Calculated properties

GGA-PBEsol run on B2 CoAl (Pm-3m) finished: bulk modulus = 194 GPa; vs measured: bulk modulus = 162 GPa
GGA-PBEsol run on ordered Ga0.5In0.5SbTe3 (Imm2) finished: bulk modulus = 51 GPa
GGA-PBEsol run on Pd2GaSi (P4/mmm) finished: bulk modulus = 163 GPa
rVV10 run on ordered MoS0.75Se0.25Te (P3m1) finished: bulk modulus = 48 GPa
GFN1-xTB (tight binding) run on Cu4LiI5 (R-3m) finished: bulk modulus = 61 GPa
r²SCAN run on L12 Ni3Sn (Pm-3m) finished: bulk modulus = 187 GPa
PET-MAD-S 1.6 (machine-learned potential) run on ordered Al2As0.5Sb0.5Bi (P2/m) finished: bulk modulus = 62 GPa
r²SCAN run on Ba2SrAs2 (P-3m1) finished: bulk modulus = 33 GPa
PET-OMat-S (machine-learned potential) run on K2CaHfS4 (P2/m) finished: bulk modulus = 43 GPa
SevenNet-0 (machine-learned potential) run on Zr2PtSi2 (Immm) finished: bulk modulus = 170 GPa
MACE-MPA-0 (machine-learned potential) run on Nb4CN3 (Pm) finished: bulk modulus = 245 GPa
SevenNet-0 (machine-learned potential) run on Ba3ZnO (Pm-3m) finished: bulk modulus = 39 GPa